| Formula | Method | Remark | Highest zone-center phonon [cm⁻¹] | experiment |
|---|---|---|---|---|
| orthorhombic copper germanate | MACE-MPA-0+D3(BJ) (machine-learned potential) | not the ground state; without LO-TO splitting | 707 | highest zone-centre phonon 880 cm⁻¹ (orthorhombic, powder, 300 K, FT-Raman spectroscopy) |